SevenNet-0 (machine-learned potential) predicts that O₂SSeSr₂ (Cc, #9) has a polycrystalline shear modulus in the Voigt-Reuss-Hill approximation of 15.29 GPa, a polycrystalline Young's modulus (Hill) of 41.10 GPa and a maximum zone-centre vibrational frequency of the computational cell of 751.8 cm-1. DFT-PBE predicts that lead zirconate (PbZrO₃) (Pm-3m, #221) (cell parameters taken from PbTiO₃) has a polycrystalline shear modulus in the Voigt-Reuss-Hill approximation of 115.0 GPa, a polycrystalline Young's modulus (Hill) of 305.9 GPa, an elastic stiffness coefficient c11 of 573.5 GPa, an elastic stiffness coefficient c12 of 164.5 GPa and an elastic stiffness coefficient c44 of 76.60 GPa. GFN1-xTB (tight binding) gives ordered Ge₀.₁₂₅Si₀.₈₇₅ (P-43m, #215) a polycrystalline shear modulus in the Voigt-Reuss-Hill approximation of 44.78 GPa, a polycrystalline Young's modulus (Hill) of 113.7 GPa, an elastic stiffness coefficient c11 of 126.0 GPa, an elastic stiffness coefficient c12 of 59.97 GPa and an elastic stiffness coefficient c44 of 54.93 GPa. SevenNet-l3i5 (machine-learned potential) gives Hf₂O₆PbSr (P4/mmm, #123) a polycrystalline shear modulus in the Voigt-Reuss-Hill approximation of 87.56 GPa, a polycrystalline Young's modulus (Hill) of 223.1 GPa, an elastic stiffness coefficient c11 of 326.8 GPa, an elastic stiffness coefficient c12 of 82.63 GPa, an elastic stiffness coefficient c13 of 83.67 GPa and an elastic stiffness coefficient c33 of 326.8 GPa. GFN1-xTB (tight binding) gives ordered GaSb₀.₂₅P₀.₇₅ (P-43m, #215) (cell parameters taken from Al₄SbP₃) a polycrystalline shear modulus in the Voigt-Reuss-Hill approximation of 32.88 GPa, a polycrystalline Young's modulus (Hill) of 88.69 GPa, an elastic stiffness coefficient c11 of 127.2 GPa, an elastic stiffness coefficient c12 of 82.75 GPa, an elastic stiffness coefficient c44 of 42.73 GPa and a νH of 0.348. PET-OMat-S (machine-learned potential) predicts that ordered AlAs₀.₅Sb₀.₅ (R3m, #160) has a polycrystalline shear modulus in the Voigt-Reuss-Hill approximation of 32.46 GPa, a polycrystalline Young's modulus (Hill) of 81.82 GPa, an elastic stiffness coefficient c11 of 104.7 GPa, an elastic stiffness coefficient c12 of 34.61 GPa, an elastic stiffness coefficient c13 of 29.56 GPa and an elastic stiffness coefficient c33 of 115.1 GPa. MACE-MPA-0 (machine-learned potential) predicts that Ag₂NbO₆Ta (R3, #146) has a polycrystalline shear modulus in the Voigt-Reuss-Hill approximation of 12.49 GPa, a polycrystalline Young's modulus (Hill) of 35.60 GPa, an elastic stiffness coefficient c11 of 163.3 GPa, an elastic stiffness coefficient c12 of 100.8 GPa, an elastic stiffness coefficient c13 of 49.79 GPa and an elastic stiffness coefficient c33 of 76.19 GPa. MACE-MPA-0 (machine-learned potential) gives N₂OTi₂ (Cmc2₁, #36) a polycrystalline shear modulus in the Voigt-Reuss-Hill approximation of 25.71 GPa and a polycrystalline Young's modulus (Hill) of 68.61 GPa. rigid-ion Morse (force field) predicts that CoO₂Zn (Cm, #8) has a polycrystalline shear modulus in the Voigt-Reuss-Hill approximation of 35.28 GPa, a polycrystalline Young's modulus (Hill) of 97.32 GPa, a νH of 0.379, a polycrystalline P-wave velocity of 5.748 km s⁻¹, an aggregate shear-wave velocity VS of 2.536 km s⁻¹ and a Debye temperature (elastic) of 374.0 K. PET-OMat-S+D3(BJ) (machine-learned potential) gives VBr2 (P-3m1) (on the lattice of VI2) a polycrystalline shear modulus in the Voigt-Reuss-Hill approximation of 7.98 GPa, a polycrystalline Young's modulus (Hill) of 16.80 GPa, an elastic stiffness coefficient c11 of 45.90 GPa, an elastic stiffness coefficient c12 of 4.16 GPa, an elastic stiffness coefficient c13 of -0.60 GPa and an elastic stiffness coefficient c33 of 1.64 GPa. SevenNet-0 (machine-learned potential) gives Cr₄FeMnS₈ (F-43m, #216) (remark: not the ground state) a polycrystalline shear modulus in the Voigt-Reuss-Hill approximation of 23.73 GPa, a polycrystalline Young's modulus (Hill) of 60.32 GPa, an elastic stiffness coefficient c11 of 70.36 GPa, an elastic stiffness coefficient c12 of 30.61 GPa, an elastic stiffness coefficient c44 of 26.72 GPa and a νH of 0.271. In the lab, Nb (Im-3m) shows a shear modulus of 37.2 GPa (293 K), a Young's modulus of 105 GPa (bcc, 298 K), a C11 of 246.2 GPa (298 K, ultrasonic pulse superposition), a C12 of 132.9 GPa (bcc, 298 K) and a C44 of 28.7 GPa (single crystal, 300 K). GFN1-xTB (tight binding) gives body-centered cubic niobium a polycrystalline shear modulus in the Voigt-Reuss-Hill approximation of 36.04 GPa, a polycrystalline Young's modulus (Hill) of 96.43 GPa, an elastic stiffness coefficient c11 of 140.9 GPa, an elastic stiffness coefficient c12 of 78.17 GPa and an elastic stiffness coefficient c44 of 39.55 GPa. As measured, GaAs (F-43m) has a Young's modulus of 117 GPa. As measured, GaAs (phase not stated) has a shear modulus of 46.6 GPa (isotropic average). GFN1-xTB (tight binding) predicts that gallium arsenide (GaAs) (P6₃/mmc, #194) has a polycrystalline shear modulus in the Voigt-Reuss-Hill approximation of 16.64 GPa, a polycrystalline Young's modulus (Hill) of 46.00 GPa and a total energy per atom referenced to the zinc-blende (B3) structure of 257.3 meV/atom. EAM (force field) predicts that NiAg (R-3m) has a polycrystalline shear modulus in the Voigt-Reuss-Hill approximation of 37.02 GPa, a polycrystalline Young's modulus (Hill) of 101.2 GPa, an elastic stiffness coefficient c11 of 189.7 GPa, an elastic stiffness coefficient c12 of 100.7 GPa, an elastic stiffness coefficient c13 of 90.71 GPa and an elastic stiffness coefficient c33 of 200.2 GPa. PET-OMat-S+D3(BJ) (machine-learned potential) gives BiSb3Se2Te4 (R3m) a polycrystalline shear modulus in the Voigt-Reuss-Hill approximation of 16.77 GPa and a polycrystalline Young's modulus (Hill) of 42.22 GPa. PET-MAD-S 1.6+D3(BJ) (machine-learned potential) gives Cd₄MgTe₆Zn (Cm, #8) a polycrystalline shear modulus in the Voigt-Reuss-Hill approximation of 13.78 GPa, a polycrystalline Young's modulus (Hill) of 37.15 GPa, a νH of 0.348, a polycrystalline P-wave velocity of 3.289 km s⁻¹, an aggregate shear-wave velocity VS of 1.589 km s⁻¹ and a Debye temperature (elastic) of 165.6 K. PBE+D3(BJ) gives 2H β-gallium selenide a polycrystalline shear modulus in the Voigt-Reuss-Hill approximation of 19.26 GPa, a polycrystalline Young's modulus (Hill) of 47.89 GPa and a relative energy vs. the P63mc polymorph of 0.35 meV/atom. rev-vdW-DF2 gives Br₄PbSn (R-3m, #166) a polycrystalline shear modulus in the Voigt-Reuss-Hill approximation of 7.02 GPa, a polycrystalline Young's modulus (Hill) of 18.32 GPa, an elastic stiffness coefficient c11 of 29.29 GPa, an elastic stiffness coefficient c12 of 12.21 GPa and an elastic stiffness coefficient c13 of 11.13 GPa. GFN1-xTB (tight binding) predicts that ordered CuCl₀.₅Br₀.₅ (R-3m, #166) has a polycrystalline shear modulus in the Voigt-Reuss-Hill approximation of 23.57 GPa, a polycrystalline Young's modulus (Hill) of 64.11 GPa, an elastic stiffness coefficient c11 of 108.5 GPa, an elastic stiffness coefficient c12 of 60.45 GPa and an elastic stiffness coefficient c13 of 62.78 GPa. MACE-MPA-0 (machine-learned potential) gives N₁₂Ta₅V₅ (P321, #150) a polycrystalline shear modulus in the Voigt-Reuss-Hill approximation of 117.3 GPa, a polycrystalline Young's modulus (Hill) of 297.6 GPa, an elastic stiffness coefficient c11 of 415.0 GPa, an elastic stiffness coefficient c12 of 160.8 GPa, an elastic stiffness coefficient c13 of 115.4 GPa and an elastic stiffness coefficient c33 of 336.4 GPa. PBE+D3(BJ) gives AgAsS₂ (R-3m, #166) a polycrystalline shear modulus in the Voigt-Reuss-Hill approximation of 28.90 GPa, a polycrystalline Young's modulus (Hill) of 77.64 GPa, an elastic stiffness coefficient c11 of 139.2 GPa, an elastic stiffness coefficient c12 of 53.05 GPa and an elastic stiffness coefficient c13 of 64.67 GPa. In the lab, unstrained CdS (P63mc) shows a Young's modulus of 45 GPa, a C11 of 90.7 GPa and a C13 of 51 GPa. In the lab, unstrained CdS (hexagonal, P63mc) shows a shear modulus of 15 GPa (polycrystal, 293 K) and a C12 of 54.6 GPa (single crystal, 298 K). DFT-PBE gives cadmium sulfide (CdS) (P6₃mc, #186) (cell parameters taken from CdSe) a polycrystalline shear modulus in the Voigt-Reuss-Hill approximation of 18.38 GPa, a polycrystalline Young's modulus (Hill) of 45.12 GPa, an elastic stiffness coefficient c11 of 53.95 GPa, an elastic stiffness coefficient c12 of 17.19 GPa and an elastic stiffness coefficient c13 of 12.11 GPa. DFT-r2SCAN gives ordered Si₀.₅Sn₀.₅ (P3m1, #156) a polycrystalline shear modulus in the Voigt-Reuss-Hill approximation of 42.06 GPa, a polycrystalline Young's modulus (Hill) of 103.4 GPa, an elastic stiffness coefficient c11 of 127.3 GPa, an elastic stiffness coefficient c12 of 37.83 GPa and an elastic stiffness coefficient c13 of 23.87 GPa. PET-OMat-S (machine-learned potential) predicts that Ag₃BiCa₃P₂ (P-6, #174) has a polycrystalline shear modulus in the Voigt-Reuss-Hill approximation of 30.19 GPa, a polycrystalline Young's modulus (Hill) of 76.54 GPa, an elastic stiffness coefficient c11 of 93.29 GPa, an elastic stiffness coefficient c12 of 37.23 GPa, an elastic stiffness coefficient c13 of 33.79 GPa and an elastic stiffness coefficient c33 of 98.03 GPa. PET-OMat-S (machine-learned potential) gives GaSnTi₆ (P-6m2, #187) a polycrystalline shear modulus in the Voigt-Reuss-Hill approximation of 27.05 GPa, a polycrystalline Young's modulus (Hill) of 75.18 GPa, an elastic stiffness coefficient c11 of 142.2 GPa, an elastic stiffness coefficient c12 of 122.1 GPa, an elastic stiffness coefficient c13 of 73.78 GPa and an elastic stiffness coefficient c33 of 200.3 GPa. PET-MAD-S 1.6 (machine-learned potential) gives AlAsInSb (R3m, #160) a polycrystalline shear modulus in the Voigt-Reuss-Hill approximation of 24.96 GPa, a polycrystalline Young's modulus (Hill) of 64.59 GPa, an elastic stiffness coefficient c11 of 91.77 GPa, an elastic stiffness coefficient c12 of 35.77 GPa, an elastic stiffness coefficient c13 of 28.89 GPa and an elastic stiffness coefficient c33 of 99.54 GPa. In experiments on Ge (Fd-3m), the shear modulus is 56.46 GPa and the Young's modulus is 131.1 GPa (298 K). PET-MAD-S 1.6 (machine-learned potential) gives lonsdaleite germanium a polycrystalline shear modulus in the Voigt-Reuss-Hill approximation of 38.29 GPa, a polycrystalline Young's modulus (Hill) of 94.60 GPa, an elastic stiffness coefficient c11 of 115.0 GPa, an elastic stiffness coefficient c12 of 37.84 GPa, an elastic stiffness coefficient c13 of 22.76 GPa and an elastic stiffness coefficient c33 of 139.6 GPa. EAM (force field) gives B2 CoFe a polycrystalline shear modulus in the Voigt-Reuss-Hill approximation of 68.39 GPa, a polycrystalline Young's modulus (Hill) of 183.0 GPa, an elastic stiffness coefficient c11 of 221.9 GPa, an elastic stiffness coefficient c12 of 171.0 GPa, an elastic stiffness coefficient c44 of 129.1 GPa and a νH of 0.338. DFT-PBE predicts that Cs2HfCl6 (Fm-3m) has a polycrystalline shear modulus in the Voigt-Reuss-Hill approximation of 4.14 GPa, a polycrystalline Young's modulus (Hill) of 10.63 GPa, an elastic stiffness coefficient c11 of 12.85 GPa, an elastic stiffness coefficient c12 of 5.83 GPa and an elastic stiffness coefficient c44 of 4.63 GPa. MACE-MPA-0 (machine-learned potential) predicts that Al₂HfMgO₆ (P-3m1, #164) has a polycrystalline shear modulus in the Voigt-Reuss-Hill approximation of 62.04 GPa, a polycrystalline Young's modulus (Hill) of 166.0 GPa, an elastic stiffness coefficient c11 of 254.6 GPa, an elastic stiffness coefficient c12 of 110.8 GPa, an elastic stiffness coefficient c13 of 155.7 GPa and an elastic stiffness coefficient c33 of 186.7 GPa. GFN1-xTB (tight binding) gives As₂Ga₃P (Imm2, #44) a polycrystalline shear modulus in the Voigt-Reuss-Hill approximation of 30.81 GPa, a polycrystalline Young's modulus (Hill) of 79.02 GPa, a νH of 0.282, an empirical-model Hv of 4.652 GPa, a polycrystalline P-wave velocity of 4.699 km s⁻¹ and an aggregate shear-wave velocity VS of 2.587 km s⁻¹. MACE-MPA-0 (machine-learned potential) predicts that LuNbO₂ (R-3m, #166) has a polycrystalline shear modulus in the Voigt-Reuss-Hill approximation of 88.57 GPa, a polycrystalline Young's modulus (Hill) of 232.3 GPa, an elastic stiffness coefficient c11 of 336.2 GPa, an elastic stiffness coefficient c12 of 164.9 GPa, an elastic stiffness coefficient c13 of 143.2 GPa and an elastic stiffness coefficient c33 of 282.8 GPa.